First-principles data

Calculations on a (10-10)-oriented surface of ordered W1.5Mo1.5Al [R32] with DFT (r2SCAN) yield a surface energy of 3.13 J/m2.
With r2SCAN+D4, we obtain for ErCl2 [F-43m] a shear modulus of 16 GPa and a Young's modulus of 40 GPa.
Calculations on a (0001)-oriented surface of CuTaO3 [R-3] (slab: large) with the study of adsorption in HSE06+D4 (starting from r2SCAN's structures) yield an adsorption energy of CO by HSE06+D4 of -1.10 eV.
Calculations on TaMo2Sb [P4/nmm] with DFT (r2SCAN) yield a formation energy of 0.01 eV/atom.
Calculations on TlHo3(AsO4)4 [Pmmn] with r2SCAN+rVV10 yield an electrons' distance to the next band at their edge of 0.31 eV, a holes' least distance to the next band, among the states near their edge of 0.00 eV, a hole mass in the lightest direction of 2.21 mₑ, a hole mass in the heaviest direction of 7.95 mₑ, a distance from the holes' edge to the other spin's of 0.00 eV and a holes' distance to the next band at their edge of 0.20 eV.
With hybrid DFT (HSE06), we obtain for BaSb2Te4 [Pnma] a computed least direct gap of 0.83 eV and a computed band gap with spin-orbit coupling of 0.55 eV.
With DFT (r2SCAN), we obtain for Mn8AlSi7N16 [P-4] a formation energy of -1.03 eV/atom.
With DFT (r2SCAN), we obtain for Sr7CdO8 [Fm-3m] a formation energy of -2.74 eV/atom.
Calculations on BaGdB3C3F [Cmce] with DFT (r2SCAN) (remark: the magnetic order is undecided) yield a net magnetic moment of 0.00 μB/atom.
Calculations on the (101) surface of Cu2HfO4 [I41/a] with r2SCAN+U yield a surface energy of 1.76 J/m2.
With r2SCAN+U+rVV10, we obtain for a (01-12)-oriented surface of NaBi2FeO6 [R3] (remark: may be polar) a surface energy of 0.94 J/m2.
Calculations on chalcopyrite CdSiAs2 [I-42d] with HSEsol yield a computed band gap of 1.54 eV. In the lab, it shows a band gap of 1.55 eV.
Calculations on AgInZrF8 [Cc] with DFT (r2SCAN) yield a density of 5.16 g/cm³, an energy above competing phases of 27 meV/atom and a cohesive energy of 4.70 eV/atom.
With DFT (r2SCAN), we obtain for a (1 0 0)-oriented surface of Bi8Ti16O43 [P1] a surface energy of 0.75 J/m2.
Calculations on Cs3BP2 [C2/c] with HSEsol yield a formation energy of -0.45 eV/atom.
With r2SCANh, we obtain for Ga15Sn8IrO40 [Pm] a computed band gap with spin-orbit coupling of 1.32 eV, a density of 6.20 g/cm³ and an energy above competing phases of 102 meV/atom.